Simulation summary

NbZrPb2O6 (P4/mmm) | SevenNet-0 (machine-learned potential) | atomic volume: 14.4 Å³/atom
Al2GaYN4 (P3m1) | DFT (LDA) | atomic volume: 12.1 Å³/atom
NiPtCo2Fe2 (P4mm), biaxial ε∥ = +1.2%, (001) plane | DFT-PBE | atomic volume: 12.2 Å³/atom
TiZrBa2O6 (P4/mmm), +0.5% uniaxial deformation along [001] | MACE-MPA-0 (machine-learned potential) | atomic volume: 14.3 Å³/atom
Zr2Hf3N5 (R-3m), +3% uniaxial deformation along [010] | DFT-PBE | atomic volume: 12.0 Å³/atom
1T-TiSSe | rVV10 | atomic volume: 21.1 Å³/atom
Al2YSi2 (P-3m1), -1.2% uniaxial deformation along [1-100] | DFT-r2SCAN | atomic volume: 19.9 Å³/atom [experiment: unstrained Al2YSi2 (P-3m1): volume 20.06 Å³/atom (diffraction)]
α-WSi2, -2% uniaxial deformation along [001] | DFT-PBEsol | atomic volume: 13.2 Å³/atom [experiment: unstrained WSi2 (I4/mmm): volume 13.48 Å³/atom (diffraction)]
Li2FeCuO4 (I-4m2), -1% uniaxial strain along [001] | DFT-PBEsol | atomic volume: 8.4 Å³/atom
Ga2InP2As (P3m1), at 6 GPa | PET-OMat-S (machine-learned potential) | atomic volume: 21.8 Å³/atom
CdPbSSe (P3m1), -1% uniaxial deformation along [11-20] | PET-MAD-S 1.6 (machine-learned potential) | atomic volume: 24.8 Å³/atom
rock-salt TiN (Fm-3m) | DFT-r2SCAN | atomic volume: 9.5 Å³/atom [experiment: volume 9.51 Å³/atom (diffraction)]
ZnMg3Se4 (R-3m) | DFT-PBE | atomic volume: 20.9 Å³/atom
GaAlAsSb (R3m) | DFT-PBE | atomic volume: 27.0 Å³/atom
HgZn2SeTe2 (I-4m2) | DFT-PBEsol | atomic volume: 28.0 Å³/atom
TaNbCSi (R3m) | DFT-PBEsol | atomic volume: 13.9 Å³/atom
Nb3AsP2 (C2), biaxial ε∥ = +2.4%, (100) plane | DFT-PBEsol | atomic volume: 16.6 Å³/atom
SnSi4C5 (R3m), +0.8% uniaxial strain along [0001] | MACE-MPA-0 (machine-learned potential) | atomic volume: 11.7 Å³/atom
matlockite-type BaFI (P4/nmm), +1.6% uniaxial strain along [100] | DFT-PBEsol | atomic volume: 27.8 Å³/atom [experiment: unstrained BaFI (P4/nmm): volume 28.74 Å³/atom (diffraction)]
MoSeTe (R3m), biaxial ε∥ = +2.4%, (0001) plane | DFT (LDA) | atomic volume: 22.6 Å³/atom
AuSbSSe (Amm2), at 2 GPa | CHGNet 0.3.0 (machine-learned potential) | atomic volume: 21.7 Å³/atom
VZrNbN3 (Fmm2) | MACE-MPA-0 (machine-learned potential) | atomic volume: 10.9 Å³/atom
AlGaInAs3 (Fdd2) | GFN1-xTB (tight binding) | atomic volume: 23.5 Å³/atom
In3AlAs4 (Cm), -1.5% biaxial strain in the (001) plane | PET-OMAD-S (machine-learned potential) | atomic volume: 26.4 Å³/atom
GaYN2 (P4/mmm) | DFT-PBEsol | atomic volume: 12.6 Å³/atom
CsCl-type CsI | DFT-PBE | atomic volume: 50.7 Å³/atom [experiment: volume 47.62 Å³/atom (diffraction)]
BiSnSbS4 (I-4m2), at 1 GPa | PET-OMAD-S (machine-learned potential) | atomic volume: 24.0 Å³/atom
PtHfSi (Pnma) | DFT-r2SCAN | atomic volume: 16.0 Å³/atom [experiment: volume 15.91 Å³/atom (diffraction)]
AlGaAu2S4 (I-4), at 1.5 GPa | DFT-PBE | atomic volume: 21.1 Å³/atom
V3Mn3Sn2 (Pm), -2% uniaxial strain along [010] | DFT-PBEsol | atomic volume: 13.9 Å³/atom
Hf3VCN3 (Amm2), no spin | DFT-PBE | atomic volume: 11.2 Å³/atom
NbTi3 (Imm2), biaxial ε∥ = -1%, (100) plane | PET-OMAD-S (machine-learned potential) | atomic volume: 16.8 Å³/atom